With MACE-MPA-0 (machine-learned potential), we obtain for ordered Cd0.5Mg0.25Zn0.25Te (P2221) a volume per atom of 34 Å³/atom.
Calculations on ordered In0.5Ga0.5Se0.5Te0.5 (Ima2) (+2% equibiaxial strain in (001)) with PBEsol yield a volume per atom of 27 Å³/atom.
Calculations on ordered Mg0.5Cd0.5Se (R3m) (in the unit cell of MgZnSe2) with r²SCAN yield a calculated min. direct gap of 2.196 eV.
With PBEsol, we obtain for antifluorite Li2Te a calculated band gap of 2.3 eV.
Calculations on MoTiLa2N4 (P-6m2) with PET-MAD-S 1.6 (machine-learned potential) yield a ΔE_f of -1.2 eV per atom.
Calculations on WGeO4 (Pmn21) with PBEsol yield a N(E) within ~0.4 eV of E_F of 0.157 states/eV per atom.
With PBE, we obtain for ordered Ba0.5Sr0.5HfO3 (P4/mmm) (remark: without LO-TO splitting) a top zone-centre optical mode of 752 cm^-1.
Calculations on anatase-type ZrO2 with HSE06@PBE yield a calculated band gap of 5.9 eV. As measured, ZrO2 (P21/c) has a band gap of 5.5 eV.
Calculations on an ultrathin sheet of GeP with GLLB-SC yield a hole conductivity effective mass (directional harmonic mean) of 0.347 mₑ.
Calculations on TaWAs2 (Pmm2) with PET-OMat-S (machine-learned potential) yield a volume per atom of 17 Å³/atom.
With r²SCAN, we obtain for tetragonal SrC2 (I4/mmm) a second-order elastic constant C11 of 90.51 GPa, a second-order elastic constant C12 of 31.73 GPa, a second-order elastic constant C13 of 14.55 GPa, a second-order elastic constant C33 of 186.4 GPa and a second-order elastic constant C44 of -0.45 GPa.
With PBEsol, we obtain for TlAu2Y (Fm-3m) (P = 1 GPa) a N(E) within ~0.2 eV of E_F of 0.419 states/eV per atom and a mean Fermi speed of 8.832 10⁵ m/s.
Calculations on SnCaCs2Br6 (P4/mmm) (P = 1 GPa) with PBE yield a volume strain ε_V of -4.529 %.
Calculations on PdNiAgIn2 (P3m1) (-0.75% biaxial strain in the (0001) plane) with PBEsol yield a N(E) within ~0.2 eV of E_F of 0.517 states/eV per atom, a strain energy of 1.462 meV per atom and an average in-plane normal stress (+ tensile, − compressive) of -1.626 GPa.
Calculations on MgGaAlSe4 (I-4) (at 1 GPa) with PBEsol (remark: without LO-TO splitting) yield a top zone-centre optical mode of 372 cm^-1.
Calculations on Ge3Si13 (Cm) (-1% uniaxial strain along [100]) with AM05 (remark: doubtful) yield an effective mass of electrons of 0.28 mₑ.